[r2SCAN] Au4 Y1 in I4/m, No. 87 (remark: metallic, and in good metals electrons carry most of the heat): K/G = 4.51, longitudinal speed of sound = 3.25 km/s, transverse sound velocity = 1.35 km/s, average speed of sound = 1.52 km/s, Debye temperature θ_D = 169 K, κ_L,min = 0.46 W/m·K
[r2SCAN] Co1 Ge2 Ni9 in P4/mmm, No. 123 (remark: metallic, and in good metals electrons carry most of the heat): K/G = 2.18, longitudinal speed of sound = 6.09 km/s, transverse sound velocity = 3.25 km/s, average speed of sound = 3.63 km/s, Debye temperature θ_D = 487 K, κ_L,min = 1.4 W/m·K
[r2SCAN] Ni7 Sn3 in C2/m, No. 12 (remark: metallic, and in good metals electrons carry most of the heat): K/G = 2.84, longitudinal speed of sound = 5.10 km/s, transverse sound velocity = 2.50 km/s, average speed of sound = 2.80 km/s, Debye temperature θ_D = 353 K, κ_L,min = 1.0 W/m·K
[r2SCAN] Al1 Au1 Ba1 in P2₁3, No. 198 (remark: metallic, and in good metals electrons carry most of the heat): K/G = 2.58, longitudinal speed of sound = 3.32 km/s, transverse sound velocity = 1.68 km/s, average speed of sound = 1.88 km/s, Debye temperature θ_D = 183 K, κ_L,min = 0.40 W/m·K
[r2SCAN] Ag1 Au3 Ba2 Ga4 in P-4m2, No. 115 (remark: metallic, and in good metals electrons carry most of the heat): K/G = 3.69, longitudinal speed of sound = 3.16 km/s, transverse sound velocity = 1.41 km/s, average speed of sound = 1.59 km/s, Debye temperature θ_D = 167 K, κ_L,min = 0.41 W/m·K
[r2SCAN] Co2 Fe3 Ir3 in Pmmm, No. 47 (remark: metallic, and in good metals electrons carry most of the heat): K/G = 3.11, longitudinal speed of sound = 4.94 km/s, transverse sound velocity = 2.35 km/s, average speed of sound = 2.64 km/s, Debye temperature θ_D = 334 K, κ_L,min = 0.97 W/m·K
[r2SCAN] AlHf4N2S in P-6m2 (remark: metallic, and in good metals electrons carry most of the heat): K/G = 1.59, longitudinal speed of sound = 5.42 km/s, transverse sound velocity = 3.17 km/s, average speed of sound = 3.52 km/s, Debye temperature θ_D = 425 K, κ_L,min = 1.1 W/m·K
[r2SCAN+rVV10] Ba2 In1 S6 Ta1 in P2₁/c, No. 14: K/G = 2.63, longitudinal speed of sound = 4.62 km/s, transverse sound velocity = 2.32 km/s, average speed of sound = 2.60 km/s, Debye temperature θ_D = 268 K, κ_L,min = 0.62 W/m·K
[r2SCAN+U] BaSr7MnTi7O24 in R3m: K/G = 1.54, longitudinal speed of sound = 7.82 km/s, transverse sound velocity = 4.61 km/s, average speed of sound = 5.11 km/s, Debye temperature θ_D = 666 K, κ_L,min = 1.8 W/m·K
[r2SCAN] NiCuZn in C2/c (remark: metallic, and in good metals electrons carry most of the heat): K/G = 2.80, longitudinal speed of sound = 5.21 km/s, transverse sound velocity = 2.56 km/s, average speed of sound = 2.88 km/s, Debye temperature θ_D = 379 K, κ_L,min = 1.1 W/m·K
[r2SCAN] B1 Pd1 Rh2 Sc1 in P4/mmm, No. 123 (remark: metallic, and in good metals electrons carry most of the heat): K/G = 2.27, longitudinal speed of sound = 6.02 km/s, transverse sound velocity = 3.17 km/s, average speed of sound = 3.55 km/s, Debye temperature θ_D = 439 K, κ_L,min = 1.2 W/m·K
[r2SCAN+rVV10] K3BS3 in P21/c: K/G = 2.15, longitudinal speed of sound = 3.98 km/s, transverse sound velocity = 2.13 km/s, average speed of sound = 2.38 km/s, Debye temperature θ_D = 242 K, κ_L,min = 0.53 W/m·K
[r2SCAN] Ag2 F8 Si1 in C2/m, No. 12: K/G = 3.60, longitudinal speed of sound = 3.86 km/s, transverse sound velocity = 1.74 km/s, average speed of sound = 1.96 km/s, Debye temperature θ_D = 250 K, κ_L,min = 0.75 W/m·K
[r2SCAN] Ba1 Co2 Ga2 in Fddd, No. 70 (remark: metallic, and in good metals electrons carry most of the heat): K/G = 2.80, longitudinal speed of sound = 3.58 km/s, transverse sound velocity = 1.76 km/s, average speed of sound = 1.98 km/s, Debye temperature θ_D = 216 K, κ_L,min = 0.53 W/m·K
[r2SCAN] Hf1 In1 Pt1 in P-62m, No. 189 (remark: metallic, and in good metals electrons carry most of the heat): K/G = 2.31, longitudinal speed of sound = 4.25 km/s, transverse sound velocity = 2.22 km/s, average speed of sound = 2.49 km/s, Debye temperature θ_D = 277 K, κ_L,min = 0.67 W/m·K
[r2SCAN] Zr2Zn3In3 in Pmmm (remark: metallic, and in good metals electrons carry most of the heat): K/G = 1.56, longitudinal speed of sound = 4.81 km/s, transverse sound velocity = 2.82 km/s, average speed of sound = 3.13 km/s, Debye temperature θ_D = 349 K, κ_L,min = 0.82 W/m·K
[r2SCAN+U] Cr3 Mn3 O16 Sn2 in Cm, No. 8: K/G = 2.12, longitudinal speed of sound = 6.77 km/s, transverse sound velocity = 3.64 km/s, average speed of sound = 4.07 km/s, Debye temperature θ_D = 542 K, κ_L,min = 1.6 W/m·K
[r2SCAN] Ge2 Mn2 Pr1 in I4/mmm, No. 139 (remark: metallic, and in good metals electrons carry most of the heat): K/G = 1.46, longitudinal speed of sound = 4.78 km/s, transverse sound velocity = 2.86 km/s, average speed of sound = 3.16 km/s, Debye temperature θ_D = 351 K, κ_L,min = 0.81 W/m·K; vs measured: Debye temperature = 306 K (polycrystal, calorimetric, heat capacity)
[r2SCAN+rVV10] La5ZnTe4 in I4/m (remark: metallic, and in good metals electrons carry most of the heat): K/G = 2.01, longitudinal speed of sound = 3.86 km/s, transverse sound velocity = 2.11 km/s, average speed of sound = 2.35 km/s, Debye temperature θ_D = 218 K, κ_L,min = 0.44 W/m·K
[r2SCAN] La1 Pd1 Si3 in I4mm, No. 107 (remark: metallic, and in good metals electrons carry most of the heat): K/G = 1.92, longitudinal speed of sound = 5.65 km/s, transverse sound velocity = 3.13 km/s, average speed of sound = 3.49 km/s, Debye temperature θ_D = 393 K, κ_L,min = 0.95 W/m·K; vs measured: Debye temperature = 397 K (tetragonal BaNiSn3-type, powder, calorimetric, specific heat)
[r2SCAN] Ge1 Hf1 Mn1 in P4/nmm, No. 129 (remark: metallic, and in good metals electrons carry most of the heat): K/G = 1.00, longitudinal speed of sound = 4.33 km/s, transverse sound velocity = 2.83 km/s, average speed of sound = 3.11 km/s, Debye temperature θ_D = 361 K, κ_L,min = 0.85 W/m·K
[r2SCAN+rVV10] Sb1 Sr1 Zn1 in C2/m, No. 12: K/G = 2.09, longitudinal speed of sound = 3.66 km/s, transverse sound velocity = 1.98 km/s, average speed of sound = 2.21 km/s, Debye temperature θ_D = 214 K, κ_L,min = 0.45 W/m·K
[r2SCAN+rVV10] Ag2 As1 Rb4 Sb1 in Amm2, No. 38: K/G = 2.39, longitudinal speed of sound = 2.64 km/s, transverse sound velocity = 1.37 km/s, average speed of sound = 1.53 km/s, Debye temperature θ_D = 140 K, κ_L,min = 0.28 W/m·K
[r2SCAN] triiron nitride (Fe₃N) in C222₁, No. 20 (remark: metallic, and in good metals electrons carry most of the heat): K/G = 2.26, longitudinal speed of sound = 6.14 km/s, transverse sound velocity = 3.24 km/s, average speed of sound = 3.62 km/s, Debye temperature θ_D = 492 K, κ_L,min = 1.5 W/m·K
[r2SCAN] Cu1 Ga2 Pd6 in P4₂/mnm, No. 136 (remark: metallic, and in good metals electrons carry most of the heat): K/G = 4.04, longitudinal speed of sound = 4.63 km/s, transverse sound velocity = 2.00 km/s, average speed of sound = 2.26 km/s, Debye temperature θ_D = 277 K, κ_L,min = 0.82 W/m·K
[r2SCAN+rVV10] NaCl-type lithium iodide: K/G = 1.49, longitudinal speed of sound = 3.20 km/s, transverse sound velocity = 1.91 km/s, average speed of sound = 2.11 km/s, Debye temperature θ_D = 211 K, κ_L,min = 0.44 W/m·K; vs measured: longitudinal speed of sound = 2.85 km/s (298 K), transverse speed of sound = 1.608 km/s (isotropic speed), Debye temperature = 176 K (from elastic constants)
[r2SCAN] ScNiAl in Pnma (remark: metallic, and in good metals electrons carry most of the heat): K/G = 2.79, longitudinal speed of sound = 6.13 km/s, transverse sound velocity = 3.02 km/s, average speed of sound = 3.39 km/s, Debye temperature θ_D = 403 K, κ_L,min = 1.1 W/m·K
[r2SCAN+rVV10] Ir1 La4 Rh1 Te2 in P2/m, No. 10 (remark: metallic, and in good metals electrons carry most of the heat): K/G = 2.35, longitudinal speed of sound = 3.72 km/s, transverse sound velocity = 1.94 km/s, average speed of sound = 2.17 km/s, Debye temperature θ_D = 208 K, κ_L,min = 0.44 W/m·K
[r2SCAN] strontium sulfide (SrS) in Pm-3m, No. 221: K/G = 2.35, longitudinal speed of sound = 4.66 km/s, transverse sound velocity = 2.43 km/s, average speed of sound = 2.72 km/s, Debye temperature θ_D = 279 K, κ_L,min = 0.63 W/m·K
[r2SCAN] Mg5 Mn1 S6 in C2/m, No. 12: K/G = 1.45, longitudinal speed of sound = 7.30 km/s, transverse sound velocity = 4.38 km/s, average speed of sound = 4.84 km/s, Debye temperature θ_D = 554 K, κ_L,min = 1.3 W/m·K
[r2SCAN] Cr3 Rh12 V1 in P4/mmm, No. 123 (remark: metallic, and in good metals electrons carry most of the heat): K/G = 1.62, longitudinal speed of sound = 6.30 km/s, transverse sound velocity = 3.67 km/s, average speed of sound = 4.07 km/s, Debye temperature θ_D = 508 K, κ_L,min = 1.3 W/m·K
[r2SCAN] Ga1 Rh4 Si3 in R3, No. 146 (remark: metallic, and in good metals electrons carry most of the heat): K/G = 2.48, longitudinal speed of sound = 5.76 km/s, transverse sound velocity = 2.95 km/s, average speed of sound = 3.31 km/s, Debye temperature θ_D = 416 K, κ_L,min = 1.2 W/m·K